Calculated properties

crystal & space group & case & functional & remark & result & experiment \\
\hline
CdHgSTe & R3m & -1.2% isotropic strain within the (10$\bar{1}$0) plane & DFT (r2SCAN) & - & wavenumber of the lowest-lying optical phonon at the Brillouin zone centre (negative if imaginary) 12.74 cm-1 & - \\
CuIn2PSe2 & I-4m2 & - & Hartree-Fock & - & cell volume per atom 27.6 A^3/atom & - \\
SrRu$_{2}$Ga$_{3}$ intermetallic & P6/mmm & - & MS2 & - & formation energy per atom -0.29 eV per atom & - \\
KLi$_{2}$Sb (potassium lithium antimonide) & R$\bar{3}$m & - & DFT (PBEsol) & - & reciprocal of the direction-averaged inverse hole effective mass 0.289 mₑ; Voigt–Reuss–Hill shear modulus 14.09 GPa; isotropic Young's modulus in the Voigt–Reuss–Hill (VRH) scheme 33.27 GPa; single-crystal elastic constant C11 66.05 GPa; single-crystal elastic constant C12 9.94 GPa & - \\
MgHN & Ama2 & - & DFT (r2SCAN) & - & cell volume per atom 9.6 A^3/atom & MgHN (P6/m): volume = 11.87 Å³/atom (300 K, diffraction) \\
TaVIr$_{2}$O$_{8}$ (tantalum vanadium iridium oxide) & Immm & - & LDA+SOC & - & DOS near E$_{F}$ (about ±0.4 eV) 0.526 states/eV per atom; largest local magnetic moment (spin contribution) 0.020 Bohr magnetons & - \\
zirconium germanate (ZrGeO$_{4}$) & Cmmm & - & DFT (LDA) & - & calculated band-gap energy 1.27 eV & - \\
cobalt monosilicide (CoSi) & Pnma & +2.4% equibiaxial strain in (001), other strain components zero & GFN1-xTB (tight binding) & doubtful: it relaxed to a cell whose proportions differ from the given one's by over 8%; without LO-TO splitting & highest-frequency Γ mode without LO–TO splitting 369 cm-1 & unstrained CoSi (B20 cubic, P213): highest zone-centre phonon = 423.4 cm⁻¹ (single crystal, 40 K, inelastic neutron scattering) \\
Co$_{3}$Al$_{2}$Ge$_{2}$ (cobalt aluminum germanide) & Immm & +1% isotropic strain within the (100) plane & LAK & - & DOS near E$_{F}$ (about ±0.2 eV) 0.391 states/eV per atom & - \\
magnesium peroxide (MgO$_{2}$) & Cmcm & - & hybrid DFT (HSE06) & - & cell volume per atom 10.2 A^3/atom & - \\
Ge$_{3}$PbC$_{4}$ & Pm & - & hybrid DFT (HSE06) & - & cell volume per atom 15.0 A^3/atom & - \\
Cd2HgZnTe4 & P3m1 & - & DFT (PBEsol) & - & calculated band-gap energy 0.16 eV & - \\
V$_{4}$GaC$_{2}$As & P$\bar{6}$m2 & - & DFT (r2SCAN) & - & DOS near E$_{F}$ (about ±0.2 eV) 0.533 states/eV per atom & - \\
Cu$_{2}$GeS$_{2}$Se & Imm2 & - & HISS & - & wavenumber of the lowest-lying optical phonon at the Brillouin zone centre (negative if imaginary) 72.01 cm-1 & - \\
Tl$_{2}$Pb$_{2}$S$_{3}$ (thallium lead sulfide) & C2/m & +2% isotropic strain within the (001) plane & BEEF-vdW & - & cell volume per atom 32.5 A^3/atom & - \\
LaAgGa2 & R-3m & - & DFT (PBEsol) & - & cell volume per atom 21.7 A^3/atom & - \\